According to PET-OMat-S (machine-learned potential), PbSnSe2 (space group R-3m) has a formation energy of -0.50 eV per atom. At the GGA-PBEsol level, Zr4CN3 (space group Pm-3m) (-4.5% biaxial strain in the (001) plane, other dimensions held) shows a mean distance to the nearest neighbour of 2.189 Å, a shortest distance from N to its first shell of neighbours of 2.189 Å and a longest distance from N to its first shell of neighbours of 2.292 Å. According to DFT-LDA, rhombohedral Mg2CdZn2O5 (space group R3m) (remark: doubtful: it includes the strain energy of another functional's geometry) has a formation energy of -2.08 eV per atom. According to GGA-PBE, MnPTe3 (space group C2/m) has a magnetic moment of 0.76 μB per atom. At the MACE-MPA-0 (machine-learned potential) level, alpha-NaFeO2-type KBiS2 shows a volume of 27.9 Å³ per atom. In the lab, KBiS2 (R-3m) shows a volume of 27.18 Å³/atom (293 K, diffraction). At the GGA-PBE level, orthorhombic Tl2Ge2Br3I3 (space group Pmmm) (at 1.5 GPa) shows a lattice constant a of 5.340 Å, a lattice constant b of 5.653 Å, a lattice constant c of 11.68 Å, a density of 5.531 g/cm³, a mean distance to the nearest neighbour of 2.993 Å and a mean distance from the Tl site to its 12 nearest neighbours of 3.970 Å. According to HSE, In7GaTeSe7 (space group P3m1) has a calculated band gap of 0.93 eV. At the AM05 level, orthorhombic GeSb2SeTe3 (space group Imm2) (at 3 GPa) shows a calculated band gap of 0.00 eV. According to r²SCAN+D3(BJ), wurtzite AlN (-2.4% biaxial strain in the (10-10) plane) has a static dielectric constant of 7.9. Experimentally, unstrained AlN (wurtzite, P63mc) has a static permittivity of 8.8. At the GGA-PBE level, orthorhombic FeSb2 (space group Fmmm) (remark: not the ground state) shows a volume of 20.3 Å³ per atom. As measured, FeSb2 (Pnnm) has a volume of 20.32 Å³/atom (diffraction). According to r²SCAN, Sr2BiNbO6 (space group P4/mmm) has a density of states within about 0.2 eV of the Fermi level of 0.121 states/eV per atom. At the DFT-LDA level, hexagonal SbBN2 (space group P-6m2) (remark: without LO-TO splitting) shows a highest zone-center phonon of 830 cm⁻¹. At the GGA-PBE level, orthorhombic LiSbCr4O8 (space group Imm2) shows a magnetic moment of 0.00 μB per atom. At the r²SCAN level, MgLu2O4 (space group I4/mmm) shows an electron effective mass of 0.51 electron masses. At the GGA-PBEsol level, orthorhombic HfZr3O8 (space group Amm2) (+1.5% uniaxial strain along [100], other dimensions held) (remark: doubtful) shows a hole mass (harmonic mean over directions) of 1.504 m_e. According to GGA-PBE, cubic MnSe2 (space group Fd-3m) (on the lattice of MnS2) has a density of states within about 0.4 eV of the Fermi level of 0.489 states/eV per atom, a spin polarisation near the Fermi level of -8.75 %, a shear modulus (Hill average) of 24.31 GPa, a Young's modulus (Hill average) of 64.55 GPa, an elastic constant C11 of 92.62 GPa and an elastic constant C12 of 47.34 GPa. According to MACE-MPA-0 (machine-learned potential), tetragonal Li4PbN2 (space group I41/amd) (remark: without LO-TO splitting) has a highest zone-center phonon of 751 cm⁻¹. According to GGA-PBEsol, Ni8GeSi7 (space group R3) has a density of states within about 0.4 eV of the Fermi level of 0.370 states/eV per atom. At the GGA-PBE level, tetragonal CsPbFBr2 (space group P4/mmm) (-1.5% uniaxial strain along [110]) shows a hole mass (harmonic mean over directions) of 0.230 m_e, an energy relative to the unstrained cell of 0.492 meV/atom and a uniaxial stress, positive in tension of -0.263 GPa. According to MEAM (force field), hcp Rh (-0.5% uniaxial strain along [0001]) has a volume of 13.7 Å³ per atom. In experiments on unstrained Rh (Fm-3m), the volume is 13.75 Å³/atom (diffraction). At the GGA-PBE level, Sr2InSbN4 (space group C2/m) shows a density of 6.508 g/cm³, a mean distance to the nearest neighbour of 2.341 Å, a lattice constant a of 11.78 Å, a lattice constant b of 3.458 Å, a lattice constant c of 5.964 Å and a β of the conventional cell of 100.7 °. According to PBE+U, orthorhombic Dy6Gd4Si17 (space group Imm2) has a lattice constant a of 8.341 Å, a lattice constant b of 19.31 Å and a lattice constant c of 6.699 Å. According to r²SCAN, tetragonal AlPO4 (space group I-4) (-2.25% biaxial strain in the (001) plane, other dimensions held) has a mean distance to the nearest neighbour of 1.562 Å, a shortest distance from P to its first shell of neighbours of 1.527 Å and a longest distance from P to its first shell of neighbours of 1.527 Å. At the GGA-PBEsol level, orthorhombic NbTi3Si4 (space group Pmmm) shows a lattice constant a of 3.549 Å, a lattice constant b of 4.312 Å, a lattice constant c of 7.568 Å, a density of 5.002 g/cm³, a mean distance to the nearest neighbour of 2.585 Å and a shortest distance from Nb to its first shell of neighbours of 2.622 Å.